DFT results

formula; space group; system; method; remark; result; measured
Cs4TlI4Cl; #79; +1.6% uniaxial strain along [100], other dimensions held; vdW-DF3-opt2; -; theoretical electronic band gap 3.62 eV; -
CoCu2In2; P3m1; at 4 GPa; HSE06 hybrid DFT; doubtful; "spin polarization around the Fermi energy -27.95 %; maximum spin magnetic moment on a single atom 2.009 μB"; -
NbAgAu; #194; -; r2SCAN meta-GGA; -; "mass density 12.85 g/cm^3; average nearest-neighbor distance ⟨dNN⟩ 2.705 Å; unit-cell parameter a 4.670 Å; c lattice constant 5.445 Å; average of the 11 shortest interatomic distances from the Au site 2.878 Å"; -
rock-salt NaBr; Fm-3m; +1.12% shear strain between [110] and [001]; DFT (PBEsol); without LO-TO splitting; highest optical phonon frequency at Γ 138 cm⁻¹; NaBr (Fm-3m): highest zone-centre phonon = 135 cm⁻¹ (film, far-infrared transmission)
Mn2RuAl3; #123; -; LDA (VWN); -; magnetization M 0.74 Bohr magnetons per atom; -
CrNi3Zn2; #123; -; DFT (PBEsol); -; lowest optical phonon frequency at Γ (imaginary shown as negative) 106.1 cm⁻¹; -
TiWB2; #38; -; vdW-DF-cx; -; theoretical electronic band gap 0.00 eV; -
Zn3S2Se; #186; -; r2SCAN meta-GGA; -; "lowest optical phonon frequency at Γ (imaginary shown as negative) 36.58 cm⁻¹; isotropic average of the lattice thermal conductivity tensor at 300 K 17.91 W/m·K; 300 K lattice thermal conductivity (LTC) transverse to the c axis 19.34 W/m·K; c-axis lattice thermal conductivity at 300 K 15.05 W/m·K; average κL at 300 K (isotopically pure) 18.83 W/m·K"; -
ordered Hf0.2Zr0.8S0.6Se1.4; #156; +3% uniaxial strain along [11-20]; HSE06+D3(BJ); -; theoretical electronic band gap 1.05 eV; -
MoRuHg; #107; -; PET-OMAD-S (machine-learned potential); -; "elastic constant C44 82.91 GPa; Poisson's ratio νH in the Hill approximation 0.323; longitudinal sound velocity vl (polycrystalline) 4.379 km s⁻¹; vt (polycrystal) 2.240 km s⁻¹; Debye temperature from elastic constants 295.5 K"; -
KY2NbO6; #146; -; HSE06+BSE; -; "binding energy Eb of the lowest-energy direct exciton 1.365 eV; lowest optically allowed excitonic transition energy 4.341 eV; n(589 nm) with excitonic effects 2.086"; -
Ba2Nb2O7; #12; -; DFT (PBEsol); -; static dielectric constant κ 8.5; -
CdMg4S2Se3; Imm2; -; mBEEF; -; formation energy from the elements -1.35 eV/atom; -
Mg5ZnO6; #164; +1.5% biaxial strain in the (0001) plane; PET-OMat-S (machine-learned potential); -; "isotropic average of the lattice thermal conductivity tensor at 300 K 8.990 W/m·K; 300 K lattice thermal conductivity (LTC) transverse to the c axis 10.45 W/m·K; c-axis lattice thermal conductivity at 300 K 6.070 W/m·K; average κL at 300 K (isotopically pure) 9.263 W/m·K"; -
delafossite AgAlO2; R-3m; -; TM; doubtful: it includes the strain energy of another functional's geometry; formation energy from the elements -2.05 eV/atom; -
NbRuMo4; #65; -; DFT (PBEsol); without LO-TO splitting; highest optical phonon frequency at Γ 259 cm⁻¹; -
Cu3Au-type PtCu3; -; +2% uniaxial strain along [110]; BLYP; -; lowest optical phonon frequency at Γ (imaginary shown as negative) 109.1 cm⁻¹; -
MoRuNi2; I4/mmm; -; rev-vdW-DF2; -; "density of states within about 0.2 eV of the Fermi energy 1.329 states/eV per atom; average vF 2.579 10⁵ m/s"; -
Ag2ZnSiS4; I-4; -0.8% uniaxial strain along [110]; r2SCAN meta-GGA; -; lowest optical phonon frequency at Γ (imaginary shown as negative) 31.35 cm⁻¹; -
MgSnS3; #148; -; r2SCAN+D3(BJ); -; lowest optical phonon frequency at Γ (imaginary shown as negative) 87.67 cm⁻¹; -
Si4GeSn3; Pmm2; at 2 GPa; HISS; -; average volume per atom 24.4 Å3/atom; -
PbGe2Si2; #160; -; HSE06 hybrid DFT; -; formation energy from the elements 0.24 eV/atom; -
GeSb2Te4; #160; -; rVV10; -; average volume per atom 33.3 Å3/atom; -
Mg2PbSnTe4; Pmm2; -; HSE06 hybrid DFT; -; average volume per atom 30.0 Å3/atom; -